Formula; Space group; System; Method; Result; measured
beta-brass (CuZn); -; -; r²SCAN+rVV10; "electronic density of states near the Fermi level (within about 0.2 eV) 0.234 states/eV per atom; Fermi velocity averaged over the Fermi surface 13.46 10⁵ m/s"; -
gray tin (tin); -; -; PBE+SOC; electronic density of states near the Fermi level (within about 0.2 eV) 0.065 states/eV per atom; -
Sn₂Zn₃Cu; Pmm2; under biaxial strain of +1.5% in the (100) plane, other dimensions fixed; DFT-PBEsol; "electronic density of states near the Fermi level (within about 0.2 eV) 0.318 states/eV per atom; ⟨σ∥⟩ (tension positive) 2.253 GPa"; -
α-tantalum; -; pressure: 5 GPa; DFT-PBE; "electronic density of states near the Fermi level (within about 0.2 eV) 1.317 states/eV per atom; Fermi velocity averaged over the Fermi surface 6.063 10⁵ m/s; free-carrier plasma energy averaged over all directions 8.983 eV; orientation-averaged ρλ product 4.168 10⁻¹⁶ Ω m²"; Ta (Im-3m) at ambient pressure: plasma energy = 7.2 eV (295 K, Drude fit)
CuZrN2; R-3m; -; WC; "electronic density of states near the Fermi level (within about 0.2 eV) 0.889 states/eV per atom; Fermi velocity averaged over the Fermi surface 2.909 10⁵ m/s; largest on-site spin moment 0.000 Bohr magnetons"; -
NiIr₂HfSi₄; Pm; +0.8% biaxial strain parallel to (010); DFT-PBE; "electronic density of states near the Fermi level (within about 0.2 eV) 0.520 states/eV per atom; elastic strain energy 1.186 meV atom⁻¹; ⟨σ∥⟩ (tension positive) 1.619 GPa"; -
Pt₄GeSi₃; Pm; -; DFT-PBE; electronic density of states near the Fermi level (within about 0.2 eV) 0.233 states/eV per atom; -
NbC (niobium monocarbide); F4̄3m; uniaxially strained by +1.5% along [111]; DFT (LDA); "electronic density of states near the Fermi level (within about 0.2 eV) 0.514 states/eV per atom; Fermi velocity averaged over the Fermi surface 5.234 10⁵ m/s"; -
Ti₂Hf₂C₃N; R3m; -; DFT (LDA); electronic density of states near the Fermi level (within about 0.2 eV) 0.185 states/eV per atom; -
MoZrK₂O₆; P4/mmm; -; DFT-PBE; electronic density of states near the Fermi level (within about 0.2 eV) 0.108 states/eV per atom; -
CoAu2Cu; C2/m; +2% biaxial strain in the (100) plane; DFT-PBEsol; "electronic density of states near the Fermi level (within about 0.2 eV) 1.049 states/eV per atom; Fermi velocity averaged over the Fermi surface 2.550 10⁵ m/s; spin polarization P close to the Fermi level -73.39 %; largest on-site spin moment 1.717 Bohr magnetons; elastic strain energy 8.848 meV atom⁻¹; ⟨σ∥⟩ (tension positive) 4.702 GPa"; -
CaF2-type cobalt disilicide; -; -; DFT-PBEsol; "electronic density of states near the Fermi level (within about 0.2 eV) 0.354 states/eV per atom; Fermi velocity averaged over the Fermi surface 7.339 10⁵ m/s"; -
GeTiCSn; Pmm2; -; DFT-PBE; "electronic density of states near the Fermi level (within about 0.2 eV) 0.640 states/eV per atom; Fermi velocity averaged over the Fermi surface 3.684 10⁵ m/s"; -
ReMgSr₂O₆; Fm3̄m; -; DFT-PBE; "electronic density of states near the Fermi level (within about 0.2 eV) 0.369 states/eV per atom; spin polarization P close to the Fermi level 75.56 %; largest on-site spin moment 0.422 Bohr magnetons"; -
InH₂F; P4/mmm; -1.5% biaxial strain parallel to (001); PBE+D3; electronic density of states near the Fermi level (within about 0.2 eV) 0.064 states/eV per atom; -
Pt₆CoMn; P4/mmm; -; LDA (VWN); "electronic density of states near the Fermi level (within about 0.2 eV) 1.375 states/eV per atom; spin polarization P close to the Fermi level -29.82 %; largest on-site spin moment 3.694 Bohr magnetons"; -